| Crystal | Space group | Case | Theory | Remark | Magnetic moment [μB per atom] | measured |
|---|---|---|---|---|---|---|
| sodium titanium manganese fluoride Na6Ti2MnF18 | P-3m1 | - | PBE+U | - | 0.11 | - |
| MgMnSSe | R3m | - | DFT (PBEsol) | not the ground state | 1.25 | - |
| Rb4MnGe2O7 | P-1 | - | PBE+U | - | 0.36 | - |
| barium strontium ruthenium oxide BaSrRu2O6 | Imm2 | +2% biaxial strain in the (001) plane | HSE06 hybrid DFT | - | 0.40 | - |
| calcium chromium fluoride CaCrF4 | I4/mcm | spins ferromagnetic | AM05+U | - | 0.67 | - |
| VPtTe4 | P2/m | +1.5% uniaxial strain along [001] | r2SCAN+rVV10 | - | 0.30 | - |
| NiW3 intermetallic | Fm-3m | on the lattice of TaW3 | DFT (PBE) | - | 0.00 | - |
| GeMo2SnTe6 | R3 | -1.5% biaxial strain in the (0001) plane | PBE+D2 | - | 0.42 | - |
| rhodochrosite (MnCO3) | R-3c | - | r2SCAN meta-GGA | not the ground state | 1.00 | - |
| cobalt vanadium oxide CoV2O5 | Cc | - | r2SCAN meta-GGA | - | 0.62 | - |
| europium nickel arsenide EuNi5As3 | Cmcm | - | PBE+U | - | 0.78 | saturation moment per atom 0.81 μB (orthorhombic LaCo5P3-type, in a saturating field, isothermal magnetisation) |
| lanthanum bismuth vanadium oxide LaBiV2O7 | Imma | - | PBE+U | - | 0.09 | - |